{"formula": "NbO4Ru", "sg": "Cmmm, #65", "xc": "MACE-MPA-0 (machine-learned potential)", "remark": "without LO-TO splitting", "highest optical phonon frequency at Γ [cm-1]": 608}
{"formula": "Ge2MoNi3Si2", "sg": "Pm, #6", "xc": "PET-OMat-S (machine-learned potential)", "formation energy per atom [eV atom⁻¹]": -0.22}
{"formula": "GeSb2SeTe3", "case": "atomically thin sheet", "xc": "rev-vdW-DF2", "remark": "doubtful", "ionisation energy [eV]": 5.95}
{"formula": "In2AlN3", "sg": "P63mc", "xc": "MACE-MPA-0 (machine-learned potential)", "volume per atom [Å³ per atom]": 14.2}
{"formula": "Ag6SiZn", "sg": "Pmm2, #25", "xc": "PBE+D3(BJ)", "remark": "doubtful: it includes the strain energy of another functional's geometry", "formation energy per atom [eV atom⁻¹]": 0.06}
{"formula": "wurtzite AlP", "sg": "P63mc, #186", "case": "biaxially strained by -2.4% in the (11-20) plane", "xc": "r2SCAN", "strain perpendicular to the (11-20) plane [%]": 1.747}
{"formula": "AsB3Ga3N5", "sg": "Cm, #8", "xc": "SevenNet-l3i5+D3(BJ) (machine-learned potential)", "volume per atom [Å³ per atom]": 11.1}
{"formula": "InN5Sc3Y", "sg": "Cm, #8", "case": "+3.6% [010] uniaxial strain", "xc": "r2SCAN", "average electron effective mass [m0]": 0.42}
{"formula": "rutile GeO2", "case": "biaxially strained by -3% in the (001) plane", "xc": "SevenNet-0 (machine-learned potential)", "volume per atom [Å³ per atom]": 9.4, "experiment": "unstrained GeO2 (P42/mnm): volume 9.23 Å³/atom (diffraction)"}
{"formula": "CdSe2Sn", "sg": "P4/mmm, #123", "xc": "r2SCAN", "remark": "doubtful", "mean Fermi speed [10⁵ m/s]": 7.119}
{"formula": "N2SnZn", "sg": "Ima2, #46", "xc": "PET-OMAD-S (machine-learned potential)", "formation energy per atom [eV atom⁻¹]": -0.03}
{"formula": "hexagonal close-packed Ti", "case": "+1% [1-100] uniaxial strain", "xc": "MEAM (force field)", "volume per atom [Å³ per atom]": 17.7, "experiment": "unstrained Ti (P63/mmc): volume 17.66 Å³/atom (diffraction)"}
{"formula": "ordered Ba0.5Sr0.5ZrO3", "sg": "Imm2, #44", "xc": "PBEsol", "calculated E_g^dir [eV]": 3.580}
{"formula": "N3Na3W", "sg": "Cc, #9", "xc": "PBE0@PBE", "calculated E_g^dir [eV]": 3.507}
{"formula": "AlCoRuTa", "sg": "P4mm, #99", "xc": "PBEsol", "remark": "without LO-TO splitting", "highest optical phonon frequency at Γ [cm-1]": 374}
{"formula": "CaZnBiF", "sg": "P4/nmm", "xc": "optB88-vdW", "directional harmonic mean hole mass ⟨1/m_h*⟩⁻¹ [m0]": 0.324}
{"formula": "arsenopyrite-type RuSSb", "case": "uniaxially strained by +1.5% along [010], zero transverse strain", "xc": "HSE06@PBE", "calculated E_g^dir [eV]": 1.783}
{"formula": "RhSe2", "sg": "P63/mmc", "xc": "PET-OMAD-S (machine-learned potential)", "remark": "doubtful: it includes the strain energy of another functional's geometry", "formation energy per atom [eV atom⁻¹]": -0.15}
{"formula": "TiTa8AlC6", "sg": "P-6m2", "case": "+2.4% biaxial strain in the (0001) plane, other dimensions held", "xc": "PBEsol", "DOS within ~0.4 eV of E_F [states/eV per atom]": 0.480, "degree of spin polarisation around E_F [%]": 2.59, "maximum local spin moment [Bohr magnetons]": 0.193, "energy relative to the unstrained structure [meV per atom]": 26.94, "average in-plane stress (σ_xx + σ_yy)/2 (tensile > 0) [GPa]": 13.39}
{"formula": "Na3PS2Se2", "sg": "Cc, #9", "case": "Cc site ordering", "xc": "PBEsol", "density [g/cc]": 2.990, "avg. NN distance r_NN [Å]": 2.390}
{"formula": "SnTe2Zn", "sg": "P63mc, #186", "xc": "AM05", "volume per atom [Å³ per atom]": 36.3}
{"formula": "ClIn", "sg": "Cmcm, #63", "xc": "PBEsol", "longest In–X distance (X = first-shell neighbor) [Å]": 3.361}
{"formula": "ordered Ge0.25Si0.75", "sg": "R-3m, #166", "xc": "HSE06", "calculated E_g^dir [eV]": 0.974}
{"formula": "ordered Ta0.4Nb0.6C", "sg": "R-3m, #166", "xc": "PBE", "volume per atom [Å³ per atom]": 11.2}